Cs2HfF6 (P-3m1) by vdW-DF3-opt2 -> atomic volume 19.2 Å^3/atom; vs experiment: volume 19.65 Å³/atom (diffraction)
delta-titanium hydride by rVV10 -> atomic volume 7.3 Å^3/atom; vs experiment: volume 7.42 Å³/atom (diffraction)
AlRe2 (I4/mmm) by revTPSS -> atomic volume 14.1 Å^3/atom
hexagonal Laves phase Os2La by r2SCAN0 -> atomic volume 18.9 Å^3/atom; vs experiment: Os2La (Fd-3m): volume 19.29 Å³/atom (diffraction)